formula, space group, case, theory, theoretical smallest direct gap [eV], expt.
Ta2O5, Cmmm, started as P2/m, GW (G0W0@PBE), 4.056, "Ta2O5 (Amm2): band gap 4.0 eV (powder, diffuse reflectance)"